Calculations on Nb4V2C3N3 [No. 156] with DFT-PBEsol yield a lattice constant a of 3.066 Å, a c-axis lattice parameter of 14.89 Å, a D_calc of 7.553 g/cc, a mean nearest-neighbour (NN) spacing of 2.134 Å, a shortest bond length from C to its first coordination sphere of 2.042 Å and a distance from carbon to the furthest atom in its first coordination sphere of 2.219 Å.

With AM05, we obtain for Sn5SSeTe3 [No. 107] ((110) in-plane biaxial strain of +1%) a calculated minimum direct energy gap of 0.229 eV.

Calculations on BaAl2B2O7 [No. 155] ((0001) in-plane biaxial strain of -3%) with CHGNet 0.3.0 (machine-learned potential) yield a strain energy per atom of 7.317 meV atom⁻¹ and an average in-plane stress (tensile positive) of -2.726 GPa.

With PET-MAD-S 1.6+D3(BJ) (machine-learned potential), we obtain for ordered Zr0.25Ti0.75O2 [No. 8] (+2% uniaxial deformation along [100]) a cell volume per atom of 12.1 Å³/atom.

Calculations on zirconium silicon telluride [No. 129] with DFT-PBE yield a D_calc of 5.978 g/cc, a mean nearest-neighbour (NN) spacing of 2.792 Å, a lattice constant a of 3.691 Å and an average distance from the Te site to its 5 nearest neighbors of 3.094 Å. Measurements on ZrSiTe (P4/nmm) find a density of 6.309 g/cm³ (tetragonal, X-ray density from lattice parameters) and a = 3.692 Å (tetragonal).

Calculations on Rb2PtS2 [No. 71] with DFT-PBE yield a calculated minimum direct energy gap of 1.782 eV.

Calculations on Co2CuIn [No. 156] with PET-OMat-S (machine-learned potential) yield a shear modulus (VRH average) of 31.16 GPa, a Hill Young's modulus E_H of 85.81 GPa, an elastic constant C11 of 149.1 GPa, an elastic constant C12 of 101.4 GPa, an elastic constant C13 of 86.72 GPa and an elastic constant C33 of 202.0 GPa.

With r2SCAN+rVV10, we obtain for NiPSe3 [R3] (-0.75% biaxial strain in the (0001) plane) a directional harmonic mean hole mass ⟨1/m_h*⟩⁻¹ of 1.125 m_e, a maximum site-projected spin moment of 1.281 μ_B, a strain energy per atom of 1.303 meV atom⁻¹ and an average in-plane stress (tensile positive) of -1.246 GPa.

Calculations on MnFePt6 [No. 123] ((001) in-plane biaxial strain of +3%) with WC yield a DOS within ~0.2 eV of E_F of 0.823 states/eV per atom, a spin polarization around the Fermi energy of 5.08 % and a maximum site-projected spin moment of 4.017 μ_B.

Calculations on Au2I3 [No. 167] with DFT-PBE yield an E_f of -0.03 eV atom⁻¹.

With DFT-PBEsol, we obtain for PbSn [No. 216] (remark: without LO-TO splitting) a highest-frequency Γ mode without LO–TO splitting of 145 cm⁻¹.

Calculations on Fe2IrPt3Ni2 [No. 47] with PET-OMat-S (machine-learned potential) yield a cell volume per atom of 13.5 Å³/atom.

Calculations on TiCrCSi [No. 160] with PET-OMat-S (machine-learned potential) (remark: without LO-TO splitting) yield a highest-frequency Γ mode without LO–TO splitting of 680 cm⁻¹.

Calculations on MnFe3Pd2Pt2 [No. 99] (in the unit cell of MnFe3Pd2Ni2) with DFT-PBE yield a mean nearest-neighbour (NN) spacing of 2.602 Å and an average distance from the Pt site to its 12 nearest neighbors of 2.637 Å.

With DFT-PBEsol, we obtain for HgZnSTe [R3m] an E_f of -0.27 eV atom⁻¹.

With DFT-r2SCAN, we obtain for cadmium telluride [No. 194] a cell volume per atom of 28.5 Å³/atom. Experimentally, CdTe (F-43m) has a volume of 34.01 Å³/atom (diffraction).